{"compound": "half-Heusler MgPtSb", "method": "LDA (VWN)", "density of electronic states g(E) within roughly 0.4 eV on either side of the Fermi level [states/eV per atom]": 0.425}
{"compound": "BeSnP2", "space_group": "I-42d", "method": "LDA", "computed direct gap E_g,dir [eV]": 1.032}
{"compound": "rhombohedral ordered Cd0.8Hg0.2Te", "space_group": "R3m", "system": "+4.5% [11-20]/[0001] shear strain", "method": "PBEsol", "strain energy E_s [meV per atom]": 2.639, "τ [GPa]": 0.549}
{"compound": "trigonal AgAl3Cu2", "space_group": "P-3m1", "method": "r2SCAN", "D_calc [g/cm^3]": 6.204, "mean nearest-neighbor separation [Å]": 2.592, "a-axis lattice constant [Å]": 4.291, "cell length c [Å]": 5.303, "⟨d⟩ from the Ag site to its 8 NNs [Å]": 2.672}
{"compound": "cubic GePtZr", "space_group": "F-43m", "method": "MACE-MPA-0 (machine-learned potential)", "remark": "without LO-TO splitting", "top zone-centre optical mode [cm⁻¹]": 205}
{"compound": "triclinic Ag2AlInS3Se", "space_group": "P1", "method": "PBEsol", "remark": "doubtful", "ε_∞ (isotropic average)": 7.474, "n_∞ (orientational average)": 2.734}
{"compound": "orthorhombic AsN3Zn2", "space_group": "Cmc21", "method": "vdW-DF3-opt1", "hole conductivity effective mass (directional harmonic mean) [m0]": 0.913}
{"compound": "NiAs-type BeTe", "space_group": "P63/mmc", "method": "RPA@r²SCAN", "E_f [eV atom⁻¹]": 0.01}
{"compound": "orthorhombic Au2Cs3I", "space_group": "Immm", "system": "uniaxial ε_[001] = -3%, ε_⊥ = 0", "method": "r²SCAN+SOC", "strain energy E_s [meV per atom]": 2.336, "uniaxial tensile stress (negative in compression) [GPa]": -0.493}
{"compound": "monoclinic Al2InP2Sb", "space_group": "Cm", "method": "PBEsol", "remark": "doubtful: the gap is so narrow that the bands may be inverted", "hole conductivity effective mass (directional harmonic mean) [m0]": 0.181}
{"compound": "cubic CuInZr", "space_group": "F-43m", "method": "LDA", "softest optical mode frequency at q = 0 (negative if unstable) [cm⁻¹]": 181.6}
{"compound": "tetragonal AuNi2Pt3", "space_group": "P4/mmm", "system": "at p = 10 GPa", "method": "HSE06", "density of electronic states g(E) within roughly 0.2 eV on either side of the Fermi level [states/eV per atom]": 0.356, "spin polarisation near the Fermi level [%]": -28.13, "maximum spin magnetic moment on a single atom [Bohr magnetons]": 1.282}
{"compound": "monoclinic O6Sr2TiZr", "space_group": "C2/m", "method": "HSE06", "computed direct gap E_g,dir [eV]": 4.228}
{"compound": "trigonal NaSTl", "space_group": "P3m1", "method": "r2SCAN", "hole conductivity effective mass (directional harmonic mean) [m0]": 0.814}
{"compound": "trigonal ordered In0.5Al0.5P", "space_group": "P3m1", "system": "biaxial ε_∥ = +3%, (0001) plane", "method": "LDA", "computed bandgap energy [eV]": 1.23, "expt.": "In0.5Al0.5P (alloy, F-43m): smallest direct gap = 2.61 eV (film, 6e+17 carriers per cm³, p-type cladding layer in laser structure, photoreflectance)"}
{"compound": "B2 CoFe", "system": "biaxial ε_∥ = -2%, (111) plane", "method": "mTASK", "density of electronic states g(E) within roughly 0.2 eV on either side of the Fermi level [states/eV per atom]": 0.171, "average v_F [10⁵ m/s]": 10.78, "spin polarisation near the Fermi level [%]": 33.38, "maximum spin magnetic moment on a single atom [Bohr magnetons]": 3.100, "expt.": "unstrained Fe0.5Co0.5 (B2, Pm-3m): ordered moment = 3 μB (for Fe, ordered alloy, approximate value, polarised neutron diffraction)"}
{"compound": "tetragonal AgCuZr4", "space_group": "P4/mmm", "method": "WC", "density of electronic states g(E) within roughly 0.2 eV on either side of the Fermi level [states/eV per atom]": 0.688}
{"compound": "monoclinic AsIn6N2PSb2", "space_group": "Cm", "method": "PET-OMAD-S (machine-learned potential)", "E_f [eV atom⁻¹]": 0.15}
{"compound": "LiInS2", "space_group": "I4/mcm", "method": "HSE06", "computed direct gap E_g,dir [eV]": 2.954, "hole conductivity effective mass (directional harmonic mean) [m0]": 0.694, "expt.": "LiInS2 (orthorhombic, Pna21): band gap = 3.57 eV"}
{"compound": "Ga4P3As", "space_group": "P3m1", "system": "+1% biaxial strain in the (11-20) plane, other dimensions held", "method": "PET-MAD-S 1.6 (machine-learned potential)", "strain energy E_s [meV per atom]": 2.391, "avg. in-plane stress (+ = tension) [GPa]": 1.795}
{"compound": "rhombohedral Pd (palladium)", "space_group": "R-3m", "method": "r2SCAN", "phonon-induced electrical resistivity parallel to the basal plane at 300 K [μΩ cm]": 15.76, "ρ_ph(300 K) along c [μΩ cm]": 25.31, "λ_ep": 0.571, "electron mean free path at 300 K [nm]": 4.683, "expt.": "Pd (Fm-3m): resistivity = 10.8 μΩ cm (bulk value), resistivity = 10.73 μΩ cm (polycrystal, 298 K)"}
{"compound": "monoclinic Sr2Ta2O7 (strontium pyrotantalate)", "space_group": "C2/m", "method": "HSE06", "computed bandgap energy [eV]": 6.15, "expt.": "Sr2Ta2O7 (Cmcm): band gap = 4.6 eV"}
{"compound": "B6O", "space_group": "R-3m", "system": "at 4 GPa", "method": "PBEsol", "remark": "without LO-TO splitting", "top zone-centre optical mode [cm⁻¹]": 1177}
{"compound": "monoclinic Al3AsP2", "space_group": "Cm", "method": "MACE-MPA-0 (machine-learned potential)", "softest optical mode frequency at q = 0 (negative if unstable) [cm⁻¹]": 81.74}